Simulation summary

- cubic Mo3Ga (Pm-3n, No. 223), with the lattice vectors of V3Ga: DFT (r2SCAN) density of states within about 0.2 eV of the Fermi level 0.371 states/eV per atom
- zinc-blende aluminum phosphide, ε_biax = +2.4% in the (110) plane: TPSS calculated band gap 1.53 eV; vs expt.: unstrained AlP (F-43m): band gap = 2.45 eV (300 K, indirect absorption edge)
- orthorhombic LaTiNO2 (Pmma, No. 51), pressurized to 15 GPa: DFT (r2SCAN) calculated band gap 1.06 eV
- tetragonal HfSnO4 (P-4m2, No. 115): hybrid DFT (HSE06) calculated smallest direct gap 3.584 eV
- HfZrTi2O8 (Cm), -1% uniaxial strain along [010]: DFT (r2SCAN) (remark: without LO-TO splitting) highest zone-center phonon 863 cm⁻¹
- orthorhombic Na2H2PCl (Amm2, No. 38): PBE+D3 (remark: doubtful: it includes the strain energy of another functional's geometry) formation energy -0.65 eV per atom
- monoclinic ordered WS1.25Se0.75 (Cm, No. 8), ordered Cm structure with 35% unlike-atom pairs: DFT (r2SCAN) calculated band gap 0.98 eV
- tetragonal CaPbF4 (P4/mmm, No. 123): DFT (LDA) volume 14.3 Å³ per atom
- orthorhombic CdSn2CuO4 (Imm2, No. 44): DFT-PBE density 5.416 g/cm³, mean distance to the nearest neighbour 2.084 Å, lattice constant a 5.534 Å, lattice constant b 5.607 Å, lattice constant c 9.432 Å, mean distance from the Cu site to its 4 nearest neighbours 1.991 Å
- tetragonal MgSc2O4 (I4/mmm, No. 139): DFT (r2SCAN) hole mass (harmonic mean over directions) 1.080 m_e
- orthorhombic SnTiO2Se (Pmm2, No. 25): revTPSS volume 17.2 Å³ per atom
- monoclinic Co2Pt3Ni (C2/m, No. 12), ε_biax = -1% in the (001) plane: DFT-PBEsol magnetic moment 0.87 μB per atom
- orthorhombic HfZrGe2O8 (Pmm2, No. 25): PBE+D3(BJ) hole mass (harmonic mean over directions) 1.470 m_e
- 4H-zinc sulfide, +1.6% equibiaxial strain in (10-10), other strain components zero: PET-OMat-S+D3(BJ) (machine-learned potential) energy relative to the unstrained cell 5.211 meV/atom, mean in-plane stress, positive in tension 2.628 GPa
- CdHg2ZnS4 (Amm2), +1.5% biaxial strain in the (100) plane: Stillinger-Weber (force field) energy relative to the unstrained cell 4.017 meV/atom, mean in-plane stress, positive in tension 1.774 GPa
- graphite (carbon) (P63/mmc, No. 194), ε_biax = +2% in the (0001) plane: GFN1-xTB (tight binding) (remark: doubtful: differences from other cells or methods may come from unequal k-meshes, smearings or other settings; without LO-TO splitting) highest zone-center phonon 1303 cm⁻¹; vs expt.: unstrained C (graphite, P63/mmc): highest zone-centre phonon = 1587 cm⁻¹ (single crystal, E1u mode, infrared-active)